| Formula | Space group | System | Method | Volume [Å³/atom] | experiment |
|---|---|---|---|---|---|
| MgNiAl5 | Cmcm | - | r²SCAN | 16.2 | - |
| PdAs<sub>2</sub>S<sub>4</sub> | P2<sub>1</sub>/c, monoclinic | - | r2SCAN+rVV10 | 21.9 | - |
| BeGa<sub>2</sub>SiN<sub>4</sub> | Pc, monoclinic | - | r²SCAN | 9.7 | - |
| Nb<sub>5</sub>Pd | Cmmm, orthorhombic | non-spin-polarized | r²SCAN | 17.4 | - |
| Rb2PtHg | Fm-3m | - | r²SCAN | 33.2 | - |
| Tl10Se4S | P4/n | - | HSE06+D3 | 29.3 | - |
| Cu<sub>2</sub>TiO<sub>5</sub> | Cmcm, orthorhombic | - | r2SCAN+U | 10.9 | - |
| anatase HfO2 | I41/amd | no spin | r²SCAN | 14.0 | HfO2 (P21/c): volume 11.53 Å³/atom (diffraction) |
| Al<sub>2</sub>(CN<sub>2</sub>)<sub>3</sub> | R-3c, rhombohedral | - | r2SCAN+rVV10 | 10.5 | - |
| Pb<sub>2</sub>Sb | P-3m1, trigonal | non-spin-polarized | r2SCAN+rVV10 | 32.1 | - |
| WSe3 | P3 | - | r2SCAN+rVV10 | 22.7 | - |
| Mn<sub>5</sub>AgAs<sub>2</sub> | I4/mcm, tetragonal | - | r2SCAN+rVV10 | 16.0 | - |
| Cu<sub>5</sub>RuO<sub>4</sub> | P-1, triclinic | - | r²SCAN | 11.2 | - |
| In<sub>2</sub>SbSe<sub>5</sub> | Pm, monoclinic | - | r2SCAN+rVV10 | 27.5 | - |
| Al<sub>2</sub>C | P6<sub>3</sub>/mmc, hexagonal | non-spin-polarized | r2SCAN+rVV10 | 13.1 | - |
| LaYGa2O6 | I41/a | - | r²SCAN | 13.0 | - |